Computed values

HSE gives the Ga4SiO8 (001) surface (C2/m, no. 12) (15.1 Å thick film) an ionization energy of 7.71 eV.
PET-OMAD-S (machine-learned potential) predicts that CaCuO2 (P4/mmm) has a bulk modulus of 130 GPa. As measured, CaCuO2 (P4/mmm) has a bulk modulus of 96 GPa.
r2SCAN+SOC gives the CuRhCa3 (001) surface (Pmmn, no. 59) (12.9 Å thick film) a surface energy of 0.64 J/m2.
r²SCAN predicts that NiRhBa2 (R3m, no. 160) has a lattice constant a of 4.289 Å and a lattice constant c of 25.67 Å.
PET-MAD-S 1.6 (machine-learned potential) gives Pd4SiP (I41/amd, no. 141) a volume of 15.3 Å³/atom.
LDA gives a phosphorus substitutional on sulfur (P_S) (site 1 of 2) in ordered InTe0.125S0.25Se0.625 (P3m1, no. 156) (1 in every 6 substituted) a computed gap between filled and empty levels of 0.000 eV.
r²SCAN gives Al4CoRu3 (I4/mmm, no. 139) a computed band gap of 0.00 eV.
GGA-PBEsol gives TaW3 (Immm) a volume of 16.1 Å³/atom.